Computed values

compound & space group & case & theory & remark & result & experimental value \\
\hline
Zn3SnS4 & I-42m & - & GGA-PBEsol & without LO-TO splitting & highest zone-center phonon 306 cm-1 & - \\
ordered ZnS₀.₂Te₀.₈ & I4̄ & - & r2SCAN meta-GGA & - & volume 26.5 Å³/atom & - \\
CaO₂ & C2/c & -1.5% biaxial strain in the (001) plane & r²SCANh & - & calculated smallest direct gap 4.687 eV & - \\
Bi₂STeCl₂ & P3m1 & - & DFT-LDA & - & electron effective mass 0.62 m_e & - \\
Ca4Pd4ZnAg & C2/m & - & r2SCAN meta-GGA & - & mean distance from Zn to its 4 nearest neighbours 2.554 Å; mean distance from Ag to its 4 nearest neighbours 2.749 Å & - \\
cubic BAs & F4̄3m & +3% uniaxial strain along [001], other dimensions held & PBEsol+D3 & - & calculated band gap 1.10 eV & unstrained BAs (F-43m): band gap = 1.8 eV (approximate value) \\
YbOCl & R-3m & at 6 GPa & DFT-LDA & - & volume 15.8 Å³/atom & - \\
ReMo2S3Se2Te & Cm & - & optB88-vdW & doubtful: it includes the strain energy of another functional's geometry & formation energy -0.57 eV/atom & - \\
In₄GaNSb₄ & R3m & - & GGA-PBEsol & - & elastic constant C33 96.08 GPa; elastic constant C44 17.99 GPa; Poisson's ratio (Hill average) 0.364; longitudinal speed of sound in a polycrystal 3.386 km/s; transverse speed of sound in a polycrystal 1.566 km/s; elastic Debye temperature 170.4 K & - \\
SrNiRuGe2 & I-4m2 & +1.5% biaxial strain in the (001) plane & rMS-RPBEl & - & volume 18.9 Å³/atom & - \\
Ca₂As & I4/mmm & - & SCAN+rVV10 & - & density of states within about 0.4 eV of the Fermi level 0.222 states/eV per atom & - \\
Pb₇Ge₄Si & P3m1 & on the lattice of Sn7Ge4Si & OFR2 & - & density of states within about 0.4 eV of the Fermi level 0.232 states/eV per atom & - \\
RbCdCl₃ & P6₃/mmc & +1.5% biaxial strain in the (10-10) plane & r2SCAN meta-GGA & - & volume 29.8 Å³/atom & unstrained RbCdCl3 (Pnma): volume = 26.90 Å³/atom (diffraction) \\
SnSi4C2Ge3 & Imm2 & - & GGA-PBEsol & - & volume 17.2 Å³/atom & - \\
ordered In₀.₂₅Al₀.₇₅P₀.₇₅Sb₀.₂₅ & P3m1 & - & GGA-PBEsol & - & formation energy -0.31 eV/atom & - \\
ordered RbLiMg₀.₅Zn₀.₅Se₂ & C222 & - & r2SCAN meta-GGA & without LO-TO splitting & highest zone-center phonon 424 cm-1 & - \\
ordered GeS₀.₂₅Se₀.₅Te₀.₂₅ & Cmmm & - & mBJ & doubtful: so small a gap may close between the k-points & calculated band gap 0.06 eV & - \\
SiP & I4mm & on the lattice of GeP & r2SCAN meta-GGA & - & mean distance to the nearest neighbour 2.352 Å; mean distance from the Si site to its 5 nearest neighbours 2.511 Å & - \\
L12 Ni3Fe & Pm-3m & +2.4% biaxial strain in the (001) plane & GGA-PBEsol & - & magnetic moment 1.19 μB/atom & unstrained Ni3Fe (Pm-3m): saturation moment per atom = 1.183 μB (magnetic induction) \\
half-Heusler TaPtGa & - & - & GGA-PBEsol & - & calculated smallest direct gap 1.000 eV & - \\
SmNi₂P₂ & Fmmm & - & HSE06 hybrid DFT & - & density of states within about 0.4 eV of the Fermi level 0.313 states/eV per atom; largest spin moment on one atom 5.145 μB & - \\
LaInO₃ & P6₃/mmc & +2.4% biaxial strain in the (0001) plane & HSE06 hybrid DFT & - & strain normal to the (0001) plane -2.675 % & - \\
WHfNbO₆ & P1 & - & GGA-PBEsol & - & density 4.606 g/cm³; mean distance to the nearest neighbour 1.878 Å; lattice constant a 5.436 Å; lattice constant b 5.628 Å; lattice constant c 7.061 Å; mean distance from the Nb site to its 4 nearest neighbours 1.876 Å & - \\
Al₂SiO₅ & Cmcm & on the lattice of Al2TiO5 & r2SCAN meta-GGA & - & lowest optical phonon at the zone centre (negative if imaginary) 112.4 cm⁻¹; mean electronic relative permittivity 3.045; long-wavelength refractive index (mean over directions) 1.745 & unstrained Al2SiO5 (phase not stated): refractive index = 1.66 (at 589 nm, orthorhombic) \\
BaNiCuSi & P6̄m2 & - & SCAN+rVV10 & - & density of states within about 0.2 eV of the Fermi level 0.522 states/eV per atom & - \\
ordered Ba₀.₇₅Sr₀.₂₅GaSi & P6̄m2 & - & HSE06 hybrid DFT & - & volume 26.1 Å³/atom & - \\
NbMnRuIr & F4̄3m & +1% biaxial strain in the (111) plane, other dimensions held & r2SCAN meta-GGA & - & magnetic moment 1.23 μB/atom & - \\
CaCuF6 & R-3 & +0.8% biaxial strain in the (0001) plane & r²SCAN+D3(BJ)-ATM & - & volume 12.8 Å³/atom & - \\
KLiSe6At2 & R3 & - & GGA-PBEsol & - & calculated smallest direct gap 0.895 eV & - \\
Sc₂MoAlGa₂ & C2/m & - & optB86b-vdW & doubtful: it includes the strain energy of another functional's geometry & energy of mixing from Sc2MoAl3 and Sc2MoGa3 in the R-3m structure -6.998 meV/atom & - \\
MgSnBr₆ & R3̄ & +3% biaxial strain in the (0001) plane & r²SCAN+D3(BJ) & - & lowest optical phonon at the zone centre (negative if imaginary) 54.95 cm⁻¹; mean electronic relative permittivity 4.423; long-wavelength refractive index (mean over directions) 2.103 & - \\
CsCl-type IrAl & - & -0.75% uniaxial strain along [001] & GGA-PBEsol & - & volume 13.3 Å³/atom & - \\